First-principles data

1. Ba2TaAg3P4 (space group P42/nnm): r²SCAN heat of formation -0.76 eV atom⁻¹
2. Nd2O2(SO4) (space group C2/c): r²SCAN+rVV10 ρ_calc 5.97 g/cm³, formation energy ΔEcp relative to the most competing phases -128 meV per atom [measured: density 6.1 g/cm³ (directly measured, not X-ray density)]
3. Tl2CrTiCl6 (space group C2/m): r²SCAN magnetic moment per atom 0.00 μB/atom
4. KNaTeO3·3H2O (space group P31c): r²SCAN+rVV10 volume 10.5 Å^3/atom [measured: volume 11.12 Å³/atom (diffraction)]
5. CrV3O6 (space group R3): r²SCAN+U maximum atomic magnetic moment μ_max 2.42 Bohr magnetons, magnetization 0.00 T, magnetic energy difference ΔE = E_other − EFM (lowest-energy other order) -16 meV per magnetic atom
6. Na2AgF4 (space group P21/c): r²SCAN volume 13.5 Å^3/atom
7. MgScTe2 (space group R3m): r²SCAN volume 26.1 Å^3/atom
8. LiCuFeF6 (space group Pc): a test of r²SCAN's magnetic order (no splitting calculated) average altermagnetic spin splitting (HSE06) 0.000 eV